| crystal | symmetry | case | functional | calculated bandgap [eV] | expt. |
|---|---|---|---|---|---|
| tetragonal Ga₂Co₂Yb | I4/mmm | -3% biaxial strain in the (001) plane | HSE06 hybrid DFT | 0.0 | - |
| β-tellurium trioxide | - | -0.8% uniaxial strain along [0001] | HSE06 hybrid DFT | 3.1 | unstrained TeO3 (VF3-type rhombohedral (phase I, beta-TeO3), R-3c): band gap = 3.25 eV (powder) |
| Bi2WO6 | Aea2 | - | DD-RSH-CAM | 4.2 | - |
| monoclinic InK₄BrCl₄ | Cm | -1.2% biaxial strain in the (001) plane | HSE06 hybrid DFT | 4.0 | - |
| rhombohedral GaLa₂Te | R3̄m | - | HSE06 hybrid DFT | 0.0 | - |
| As8Te3 | R-3m | -4.5% biaxial strain in the (0001) plane, other dimensions held | optB88-vdW | 0.0 | - |
| orthorhombic NiCo₁₀Fe | Pmm2 | at 20 GPa | PBEsol+DMFT | 0.0 | - |
| rhombohedral Al₃In₄P₆Sb | R3m | - | vdW-DF-cx | 0.5 | - |
| rhombohedral In₃MgCd₄ | R3̄m | - | HSE06 hybrid DFT | 0.0 | - |
| PbS | I4/mmm | - | M06-SX | 0.9 | PbS (Fm-3m): band gap = 0.4 eV (298 K) |
| monoclinic Ag₄SiGeS₆ | Cm | at 8 GPa | HSE06 hybrid DFT | 2.1 | - |
| orthorhombic H₄CuO₂Cl₂ | Pmna | - | GW (G₀W₀@r2SCAN) | 4.3 | - |
| orthorhombic SiI₃At | Pmn2₁ | at 2 GPa | revTPSS | 1.9 | - |
| monoclinic Re₂Nb₂S₇Te | Pm | +0.5% uniaxial strain along [010] | HISS | 1.2 | - |
| Si2S3Se | P-1 | P-1 order with 0% unlike pairs | r2SCAN+D4 | 3.0 | - |
| orthorhombic CoAg₂Mo | Cmcm | on the lattice of MoIr2Co | DFT (PBEsol) | 0.0 | - |